DFT results

Q: What does r2SCAN give for O3PbRbTl (space group P2_1/m)?
A: The volume per atom is 21.1 Å³/atom.

Task: estimate the r2SCAN result for PdSi2Y (space group Cmcm).
Answer: volume per atom 17.9 Å³/atom

Q: What does r2SCAN give for SrAu4In5 (space group C2/m)?
A: The volume per atom is 25.1 Å³/atom.

Task: estimate the r2SCAN result for NbRh3Sn2 (space group Imma).
Answer: volume per atom 16.4 Å³/atom

Task: estimate the r2SCAN result for Cu6KP2 (space group P4/mmm).
Answer: volume per atom 16.3 Å³/atom

Q: What does r2SCAN give for CuNiZn2 (space group Fm-3m)?
A: The volume per atom is 12.0 Å³/atom.

Q: What does r2SCAN give for Al3BaGe2 (space group C2/m)?
A: The volume per atom is 23.5 Å³/atom.

Task: estimate the r2SCAN+rVV10 result for CaCl6Cu2K (space group P-1).
Answer: volume per atom 27.3 Å³/atom

Q: What does r2SCAN give for PaTc2Ga (space group P4/mmm)?
A: The volume per atom is 16.8 Å³/atom.

Task: estimate the r2SCAN result for AuIrSn2 (space group P-3m1).
Answer: volume per atom 21.0 Å³/atom

Q: What does r2SCAN+U give for Cu3Fe4CmO12 (space group Im-3)?
A: The volume per atom is 10.1 Å³/atom.

Q: What does r2SCAN+rVV10 give for Au2Ba8Ir (space group C2/m)?
A: The volume per atom is 49.5 Å³/atom.

Task: estimate the r2SCAN+rVV10 result for Cl8Na2PbRe (space group P2/m).
Answer: volume per atom 26.3 Å³/atom

Task: estimate the r2SCAN result for CdMg2P2 (space group P3m1).
Answer: volume per atom 20.0 Å³/atom

Q: What does r2SCAN give for BaCuGaGe2 (space group I-4m2)?
A: The volume per atom is 21.1 Å³/atom.

Q: What does r2SCAN give for Ag3AuIn2 (space group Cmmm)?
A: The volume per atom is 19.0 Å³/atom.

Q: What does r2SCAN+rVV10 give for 12R-lead(II) iodide (space group R-3m)?
A: The volume per atom is 42.5 Å³/atom.
Experimentally, PbI2 (R-3m) has a volume of 41.84 Å³/atom (diffraction).

Task: estimate the r2SCAN+rVV10 result for Br3ClI3Nb3S (space group P3m1).
Answer: volume per atom 27.5 Å³/atom

Task: estimate the r2SCAN result for Ca2Cu2Pd (space group Immm).
Answer: volume per atom 20.0 Å³/atom

Task: estimate the r2SCAN result for FeIn2Pd9 (space group P4/mmm).
Answer: volume per atom 15.4 Å³/atom

Q: What does r2SCAN+rVV10 give for Cs3Rb2Cl3F2 (space group I4/mmm)?
A: The volume per atom is 35.2 Å³/atom.

Task: estimate the r2SCAN result for B4ErMo (space group Pbam).
Answer: volume per atom 10.4 Å³/atom

Task: estimate the r2SCAN+rVV10 result for BaCaMgBr6 (space group P-31c).
Answer: volume per atom 33.8 Å³/atom

Task: estimate the r2SCAN result for ZrCoPt2 (space group P4/mmm).
Answer: volume per atom 15.3 Å³/atom

Q: What does r2SCAN give for Ir4Pr5Sn10 (space group P4/mbm)?
A: The volume per atom is 24.5 Å³/atom.

Q: What does r2SCAN give for BLaPdPt3 (space group P6/mmm)?
A: The volume per atom is 16.7 Å³/atom.

Task: estimate the r2SCAN result for CaGaMg6 (space group Amm2).
Answer: volume per atom 23.4 Å³/atom

Q: What does r2SCAN+U give for Cl6Tl2U (space group C2/m)?
A: The volume per atom is 31.6 Å³/atom.

Q: What does r2SCAN+rVV10 give for Rb2LuCuCl6 (space group Fm-3m)?
A: The volume per atom is 25.9 Å³/atom.

Task: estimate the r2SCAN result for Ba8PdAu2In (space group P2/m).
Answer: volume per atom 50.5 Å³/atom

Task: estimate the r2SCAN result for C3Cr2LaY (space group Cm).
Answer: volume per atom 14.4 Å³/atom

Q: What does r2SCAN give for Rh3Pt2Ga3 (space group Immm)?
A: The volume per atom is 14.2 Å³/atom.